DFT results

According to r2SCAN+rVV10, cubic Rb$_2$AgYCl$_6$ (#225) has a V/N of 29.4 Å^3/atom.
According to DFT (r2SCAN), monoclinic La$_2$AlMoO$_6$ (#14) has a highest magnetic moment on any atom of 1.38 Bohr magnetons and a magnetization of 0.00 T.
At the DFT (r2SCAN) level, ErMo2Al4 (I4/mmm) (remark: 4f moments left out) shows a total magnetic moment per atom of 0.00 μ_B/atom.
At the DFT (PBEsol) level, tetragonal CaPt$_2$O$_4$ (#131) shows an E$_{form}$ of -1.26 eV per atom.
According to DFT (r2SCAN), orthorhombic NaGe$_2$N$_3$ (#36) has a K$_0$ of 152 GPa.
According to PBEsol+DMFT at 600 K with a fixed double counting, paramagnetic, Mg3CoNi2 (Fd-3m) (double counting: fixed, kelvin: 600) has a DMFT bandgap E$_g$ in the PM phase of 0.0 eV, an effective mass enhancement from dynamical mean-field theory of 1.8, a DMFT-calculated electronic heat capacity coefficient per f.u. of 28.0 mJ/(mol K²), a largest long-lived local moment of the paramagnet along a single axis from dynamical mean-field theory of 0.6 Bohr magnetons and a largest single-axis instantaneous local moment from dynamical mean-field theory of 1.49 Bohr magnetons.
According to DFT (PBEsol), monoclinic ThTiGeO$_6$ (#8) has a total magnetic moment per atom of 0.00 μ_B/atom.
According to hybrid DFT (HSE06), orthorhombic Ba$_2$AgBSe$_4$ (#70) has a computed lowest direct bandgap of 2.84 eV.
At the DFT (r2SCAN) level, pyrite-type RuSe$_2$ shows a ρ of 8.08 g/cm³ and a cohesion energy of 4.31 eV per atom. In the lab, it shows a density of 8.25 g/cm³ (pyrite) and a cohesive energy of 4.59 eV per atom (heats of formation).
At the DFT (PBE) level, hexagonal Ba$_2$PtSi$_3$ (#191) shows a total magnetic moment per atom of 0.00 μ_B/atom.
At the DFT (r2SCAN) level, Ca2ZnMoO6 (R3) shows an E$_{form}$ of -2.53 eV per atom.
According to r2SCAN+rVV10, skutterudite CoAs$_3$ has a V/N of 17.1 Å^3/atom. Experimentally, it has a volume of 17.20 Å³/atom (diffraction).